Calculated properties

According to DFT-HSE06, trigonal RbLiCrO4 [P31c] has an a-axis lattice constant of 5.422 Å, a unit-cell edge length c of 9.204 Å, a ρ of 2.954 g/cm³ and a mean nearest-neighbor separation of 1.868 Å. As measured, it has a = 5.402, c = 9.175 Å (single crystal, 293 K, single-crystal X-ray diffraction).

At the DFT-r2SCAN level, cubic Ca6Cd2N [Fm-3m] shows an a-axis lattice constant of 10.10 Å, a ρ of 3.091 g/cm³, a mean nearest-neighbor separation of 2.661 Å, a shortest bond length from Ca to its first coordination sphere of 2.401 Å and a maximum distance from Ca to its first-shell neighbors of 2.401 Å.

According to DFT-r2SCAN, orthorhombic ScRh4In3 [Pmmm] (uniaxially strained by -1.5% along [010]) has an a-axis lattice constant of 3.391 Å, a cell length b of 4.360 Å, a unit-cell edge length c of 8.881 Å, a ρ of 10.13 g/cm³, a mean nearest-neighbor separation of 2.762 Å and a shortest bond length from Rh to its first coordination sphere of 2.762 Å.

According to DFT-PBEsol, trigonal Mg3Zn3Se5Te [P3m1] has an a-axis lattice constant of 4.145 Å, a unit-cell edge length c of 20.33 Å, a ρ of 4.346 g/cm³ and a mean nearest-neighbor separation of 2.505 Å.

According to DFT-HSE06, chalcopyrite cadmium germanium diphosphide (biaxial ε_∥ = +1.6%, (110) plane) has an a-axis lattice constant of 5.779 Å, a unit-cell edge length c of 11.01 Å, a ρ of 4.463 g/cm³, a mean nearest-neighbor separation of 2.402 Å, a shortest bond length from Ge to its first coordination sphere of 2.344 Å and a maximum distance from Ge to its first-shell neighbors of 2.357 Å. Measurements on unstrained CdGeP2 (chalcopyrite, I-42d) find a = 5.741, c = 10.775 Å (298 K) and a density of 4.48 g/cm³.

According to DFT-r2SCAN, monoclinic In5GaN2As4 [Cm] (biaxial ε_∥ = -3%, (010) plane) has an a-axis lattice constant of 20.25 Å, a cell length b of 4.092 Å, a unit-cell edge length c of 6.803 Å, a ρ of 6.074 g/cm³, a mean nearest-neighbor separation of 2.299 Å and a shortest bond length from As to its first coordination sphere of 2.473 Å.

At the HSE06+D3 level, rhombohedral SiCl3 [R-3] shows an a-axis lattice constant of 6.417 Å, a unit-cell edge length c of 21.26 Å, a ρ of 1.767 g/cm³, a mean nearest-neighbor separation of 2.028 Å, a shortest bond length from Cl to its first coordination sphere of 2.028 Å and a maximum distance from Cl to its first-shell neighbors of 2.028 Å.

According to DFT-r2SCAN, hexagonal CaAs [P-62m] has an a-axis lattice constant of 7.871 Å, a unit-cell edge length c of 5.926 Å, a ρ of 3.604 g/cm³, a mean nearest-neighbor separation of 2.774 Å, a shortest bond length from As to its first coordination sphere of 2.501 Å and a maximum distance from As to its first-shell neighbors of 2.558 Å. In experiments on CaAs (P-62m), a = 7.858, c = 5.921 Å (diffraction).

At the DFT-PBEsol level, Ni3Cu [I4/mmm] shows an a-axis lattice constant of 3.486 Å, a unit-cell edge length c of 13.93 Å, a ρ of 9.402 g/cm³ and a mean nearest-neighbor separation of 2.463 Å.

According to r²SCAN+rVV10, PtMo2Se2Te4 [P-6m2] (+1% biaxial strain in the (0001) plane) has an a-axis lattice constant of 3.593 Å, a unit-cell edge length c of 20.67 Å, a ρ of 7.582 g/cm³, a mean nearest-neighbor separation of 2.672 Å, a shortest bond length from Te to its first coordination sphere of 2.733 Å and a maximum distance from Te to its first-shell neighbors of 2.733 Å.

According to HSE06+D3, orthorhombic CuNCO [Cmcm] (under 8 GPa) has an a-axis lattice constant of 3.266 Å, a cell length b of 10.20 Å, a unit-cell edge length c of 5.072 Å, a ρ of 4.152 g/cm³, a mean nearest-neighbor separation of 1.384 Å and a Cu-site bond length averaged over the 2 nearest neighbours of 1.959 Å.

According to DFT-r2SCAN, NbRu3O8 [C2/m] has an a-axis lattice constant of 9.212 Å, a cell length b of 6.119 Å, a unit-cell edge length c of 4.618 Å, a ρ of 6.687 g/cm³, a mean nearest-neighbor separation of 1.967 Å and a lattice parameter β (conventional cell) of 90.94 degrees.

At the DFT-r2SCAN level, Rh3NiAl6 [Amm2] (at 4 GPa) shows an a-axis lattice constant of 4.331 Å, a cell length b of 4.330 Å, a unit-cell edge length c of 14.03 Å, a ρ of 6.684 g/cm³, a mean nearest-neighbor separation of 2.519 Å and a shortest bond length from Rh to its first coordination sphere of 2.492 Å.

According to DFT-PBEsol, monoclinic RhCoRu2Ni2 [Cm] (under 8 GPa) has an a-axis lattice constant of 5.169 Å, a cell length b of 8.213 Å, a unit-cell edge length c of 6.720 Å, a ρ of 11.42 g/cm³, a mean nearest-neighbor separation of 2.488 Å and a shortest bond length from Rh to its first coordination sphere of 2.530 Å.

According to DFT-HSE06, rhombohedral silver thioaluminate [R3m] has an a-axis lattice constant of 3.520 Å, a unit-cell edge length c of 20.65 Å, a ρ of 4.474 g/cm³ and a mean nearest-neighbor separation of 2.409 Å. When AgAlS2 (chalcopyrite, I-42d) is measured, the density is 3.94 g/cm³.

At the DFT-r2SCAN level, orthorhombic Sc5Sb [Cmmm] (under 2 GPa) shows an a-axis lattice constant of 4.420 Å, a cell length b of 13.96 Å, a unit-cell edge length c of 4.440 Å, a ρ of 4.201 g/cm³, a mean nearest-neighbor separation of 3.124 Å and a shortest bond length from Sb to its first coordination sphere of 3.133 Å.

At the DFT-r2SCAN level, hexagonal V4ZnC2As [P-6m2] (uniaxially strained by -1.5% along [11-20]) shows an a-axis lattice constant of 3.005 Å, a unit-cell edge length c of 12.12 Å, a ρ of 6.504 g/cm³, a mean nearest-neighbor separation of 2.166 Å, a shortest bond length from Zn to its first coordination sphere of 2.735 Å and a maximum distance from Zn to its first-shell neighbors of 3.005 Å.

According to HSE06+D3, Al6Se5S [P3m1] (at 2 GPa) has an a-axis lattice constant of 3.662 Å, a unit-cell edge length c of 23.79 Å, a ρ of 3.538 g/cm³, a mean nearest-neighbor separation of 2.400 Å, a shortest bond length from Al to its first coordination sphere of 2.329 Å and a maximum distance from Al to its first-shell neighbors of 2.554 Å.

According to r²SCAN+D3(BJ), trigonal Hf2TaS5Te [P3m1] (biaxial ε_∥ = +1.6%, (0001) plane) has an a-axis lattice constant of 3.636 Å, a unit-cell edge length c of 18.07 Å, a ρ of 6.630 g/cm³, a mean nearest-neighbor separation of 2.562 Å, a shortest bond length from S to its first coordination sphere of 2.502 Å and a maximum distance from S to its first-shell neighbors of 2.544 Å.

According to r²SCAN+D3(BJ), C10H4Br4N2 [Cc] (at 6 GPa) has an a-axis lattice constant of 7.230 Å, a cell length b of 19.24 Å, a unit-cell edge length c of 7.511 Å, a ρ of 3.267 g/cm³, a mean nearest-neighbor separation of 1.341 Å and a shortest bond length from Br to its first coordination sphere of 1.882 Å. As measured, C10H4Br4N2 (Cc) has a = 8.111, b = 20.376, c = 8.266 Å (110 K, X-ray diffraction, on the paper's own axes).

According to DFT-r2SCAN, Cu2HgSnTe4 [I-42m] (-1.2% uniaxial strain along [001]) has an a-axis lattice constant of 6.289 Å, a unit-cell edge length c of 12.22 Å, a ρ of 6.575 g/cm³, a mean nearest-neighbor separation of 2.642 Å, a shortest bond length from Sn to its first coordination sphere of 2.807 Å and a maximum distance from Sn to its first-shell neighbors of 2.807 Å. Measurements on unstrained Cu2HgSnTe4 (stannite, I-42m) find a density of 6.76 g/cm³ (300 K, X-ray). Measurements on unstrained Cu2HgSnTe4 (tetragonal, I-42m) find a = 6.162 Å.

According to DFT-r2SCAN, Zn2CuGaSe4 [Fmm2] has an a-axis lattice constant of 7.979 Å, a cell length b of 7.979 Å, a unit-cell edge length c of 11.20 Å, a ρ of 5.401 g/cm³ and a mean nearest-neighbor separation of 2.427 Å.

At the DFT-HSE06 level, orthorhombic CsAlTe2 [Immm] (under 8 GPa) shows an a-axis lattice constant of 6.080 Å, a cell length b of 7.410 Å, a unit-cell edge length c of 10.96 Å, a ρ of 5.583 g/cm³, a mean nearest-neighbor separation of 2.768 Å and a shortest bond length from Cs to its first coordination sphere of 3.438 Å.

According to DFT-r2SCAN, trigonal In4NP2Sb [P3m1] (P3m1 chemical order, 40% hetero-pairs) has an a-axis lattice constant of 4.106 Å, a unit-cell edge length c of 13.75 Å, a ρ of 5.433 g/cm³ and a mean nearest-neighbor separation of 2.443 Å.

At the DFT-r2SCAN level, orthorhombic Ni8Al2P [Immm] (uniaxially strained by -1.2% along [100]) shows an a-axis lattice constant of 3.952 Å, a cell length b of 5.096 Å, a unit-cell edge length c of 12.16 Å, a ρ of 7.521 g/cm³, a mean nearest-neighbor separation of 2.275 Å and a shortest bond length from P to its first coordination sphere of 2.126 Å.

At the DFT-r2SCAN level, trigonal Pt3Ni4Ge4 [P3m1] (uniaxially strained by +0.8% along [0001]) shows an a-axis lattice constant of 3.946 Å, a unit-cell edge length c of 11.60 Å, a ρ of 11.79 g/cm³, a mean nearest-neighbor separation of 2.403 Å, a shortest bond length from Pt to its first coordination sphere of 2.422 Å and a maximum distance from Pt to its first-shell neighbors of 2.920 Å.

According to DFT-PBEsol, hexagonal Co5Al [P-62m] has an a-axis lattice constant of 4.294 Å, a unit-cell edge length c of 4.021 Å, a ρ of 8.319 g/cm³, a mean nearest-neighbor separation of 2.460 Å, a shortest bond length from Al to its first coordination sphere of 2.479 Å and a maximum distance from Al to its first-shell neighbors of 2.485 Å.

At the DFT-r2SCAN level, monoclinic Al2TaC2 [C2/c] shows an a-axis lattice constant of 5.352 Å, a cell length b of 8.698 Å, a unit-cell edge length c of 5.385 Å, a ρ of 7.336 g/cm³, a mean nearest-neighbor separation of 2.075 Å and a lattice parameter β (conventional cell) of 110.7 degrees.

At the HSE06+D3 level, GeBr4 [I-42m] (at 3 GPa) shows an a-axis lattice constant of 5.296 Å, a unit-cell edge length c of 10.34 Å, a ρ of 4.493 g/cm³, a mean nearest-neighbor separation of 2.265 Å, a shortest bond length from Br to its first coordination sphere of 2.265 Å and a maximum distance from Br to its first-shell neighbors of 2.265 Å.

At the DFT-r2SCAN level, orthorhombic WTi2IrO8 [Cmm2] (under 20 GPa) shows an a-axis lattice constant of 6.484 Å, a cell length b of 6.504 Å, a unit-cell edge length c of 5.759 Å, a ρ of 8.202 g/cm³, a mean nearest-neighbor separation of 1.908 Å and a shortest bond length from Ti to its first coordination sphere of 1.861 Å.

At the DFT-r2SCAN level, tetragonal PtTi4Al5 [P4/m] shows an a-axis lattice constant of 7.205 Å, a unit-cell edge length c of 3.034 Å, a ρ of 5.498 g/cm³, a mean nearest-neighbor separation of 2.678 Å, a shortest bond length from Pt to its first coordination sphere of 2.583 Å and a maximum distance from Pt to its first-shell neighbors of 2.583 Å.

According to DFT-r2SCAN, cubic Pt7In [Fm-3m] has an a-axis lattice constant of 7.961 Å, a ρ of 19.49 g/cm³ and a mean nearest-neighbor separation of 2.815 Å.